{"formula": "NiPtHf2Ge2", "sg": "P-4m2, no. 115", "xc": "DFT (PBEsol)", "remark": "doubtful", "static k value": 22.2}
{"formula": "Ge3Si2C", "sg": "P3m1, no. 156", "case": "-0.5% equibiaxial strain in (10-10)", "xc": "GFN1-xTB (tight binding)", "remark": "without LO-TO splitting", "highest optical phonon frequency at Γ [cm⁻¹]": 706}
{"formula": "HfZr4Se10", "sg": "P-3m1", "case": "+2% uniaxial strain along [11-20]", "xc": "r²SCAN+rVV10", "cell length a [Å]": 3.790, "c-axis length [Å]": 30.81, "crystal density [g/cm^3]": 5.710, "average nearest-neighbor distance ⟨d_NN⟩ [Å]": 2.682, "shortest Se nearest-neighbour distance [Å]": 2.670, "distance from selenium to the furthest atom in its first coordination sphere [Å]": 2.702}
{"formula": "Pb5Se4Te", "sg": "R-3m", "case": "-2% biaxial strain in the (0001) plane", "xc": "HSE06 hybrid DFT", "remark": "without LO-TO splitting", "highest optical phonon frequency at Γ [cm⁻¹]": 154}
{"formula": "CsAuF5", "sg": "C2/m", "xc": "MS1", "DOS within ~0.2 eV of E_F [states/eV per atom]": 0.059}
{"formula": "Li2Ga2SeS3", "sg": "C2", "xc": "SevenNet-l3i5+D3(BJ) (machine-learned potential)", "arithmetic mean of the Voigt and Reuss shear moduli [GPa]": 18.84, "Young's modulus E in the Hill approximation [GPa]": 49.74, "highest Γ-point phonon frequency of the simulation cell [cm⁻¹]": 403.8, "mixing enthalpy with respect to I-42d LiGaS2 and I-42d LiGaSe2 [meV per atom]": 2.698, "Poisson's ratio ν_H in the Hill approximation": 0.320, "aggregate compressional wave velocity V_P [km s⁻¹]": 4.587}
{"formula": "SnCd2Mg", "sg": "P4/mmm, no. 123", "case": "with the lattice vectors of MgAg2Sn", "xc": "r2SCAN meta-GGA", "ab-plane ρ × λ [10⁻¹⁶ Ω m²]": 9.255, "ρλ along the c-axis [10⁻¹⁶ Ω m²]": 8.132}
{"formula": "GdPb3", "sg": "R-3m", "xc": "r2SCAN meta-GGA", "V/N [Å3/atom]": 28.9, "measured": "GdPb3 (Pm-3m): volume = 28.13 Å³/atom (diffraction)"}
{"formula": "Be2Zn3S4Se", "sg": "I-4m2", "case": "+1.2% shear strain between [100] and [001]", "xc": "r2SCAN meta-GGA", "remark": "without LO-TO splitting", "highest optical phonon frequency at Γ [cm⁻¹]": 594}
{"formula": "NbNiCu2", "sg": "Pmmn", "xc": "r²SCAN+rVV10", "remark": "doubtful: it includes the strain energy of another functional's geometry", "formation enthalpy [eV/atom]": -0.02}
{"formula": "AuPt3", "sg": "Cmmm, no. 65", "xc": "r²SCAN+SOC", "DOS within ~0.2 eV of E_F [states/eV per atom]": 1.045}
{"formula": "Ni3Sn-type AlLa3", "sg": "P63/mmc, no. 194", "xc": "SCAN", "DOS within ~0.2 eV of E_F [states/eV per atom]": 1.049}
{"formula": "VTi4ZrN6", "sg": "R3, no. 146", "xc": "PET-OMat-S (machine-learned potential)", "formation enthalpy [eV/atom]": -1.55}
{"formula": "Hg8S3SeTe4", "sg": "P3m1, no. 156", "xc": "Stillinger-Weber (force field)", "single-crystal elastic constant C44 [GPa]": 15.71, "Poisson's ratio ν_H in the Hill approximation": 0.353, "aggregate compressional wave velocity V_P [km s⁻¹]": 2.972, "transverse sound velocity v_t of the polycrystalline aggregate [km s⁻¹]": 1.416, "elastic-constant Debye temperature T_D [K]": 153.6}
{"formula": "In5P3As2", "sg": "Imm2", "xc": "MVS", "orientationally averaged effective hole mass (harmonic average) [mₑ]": 0.254}
{"formula": "AlPS2Se2", "sg": "C2", "xc": "PET-OMat-S+D3(BJ) (machine-learned potential)", "V/N [Å3/atom]": 23.3}